{"formula": "ScNbO4", "sg": "Pnc2", "xc": "vdW-DF-C09", "calculated smallest direct gap [eV]": 3.302, "measured": "ScNbO4 (monoclinic wolframite-type, P2/c): band gap = 4.8 eV (powder, UV-vis diffuse reflectance)"}
{"formula": "CaCdMg2O4", "sg": "Cmmm, no. 65", "case": "-3% (001) biaxial strain", "xc": "vdW-DF2", "volume [Å³ per atom]": 12.2}
{"formula": "LiH3N3C3O3Cl", "sg": "R3m, no. 160", "xc": "HSE06+BSE", "binding energy of the lowest direct exciton [eV]": 3.355, "energy of the lowest bright exciton [eV]": 5.148, "refractive index at 589 nm with excitons": 1.777}
{"formula": "orthorhombic MgSiN2", "sg": "Pna21", "case": "+1.6% biaxial strain in the (001) plane", "xc": "GGA-PBEsol", "remark": "without LO-TO splitting", "highest zone-center phonon [cm⁻¹]": 936, "measured": "unstrained MgSiN2 (wurtzite-derived orthorhombic, Pna21): highest zone-centre phonon = 1026 cm⁻¹ (powder, Raman)"}
{"formula": "SrMg5Te6", "sg": "C2/m", "xc": "r2SCAN meta-GGA", "lowest optical phonon at the zone centre (negative if imaginary) [cm⁻¹]": 53.21}
{"formula": "KTe", "sg": "Pbam, no. 55", "case": "biaxially strained by -2.4% in the (001) plane, cell otherwise fixed", "xc": "PET-MAD-S 1.6 (machine-learned potential)", "energy relative to the unstrained cell [meV/atom]": 5.284, "mean in-plane stress, positive in tension [GPa]": -1.047}
{"formula": "LiNbO6Sc2", "sg": "R3, no. 146", "case": "+1.5% (0001) biaxial strain", "xc": "HSE06+BSE", "binding energy of the lowest direct exciton [eV]": 1.122, "energy of the lowest bright exciton [eV]": 4.645, "refractive index at 589 nm with excitons": 2.197}
{"formula": "Cs2Li2ThO4", "sg": "C2/m", "xc": "DFT-LDA", "formation energy [eV per atom]": -2.62}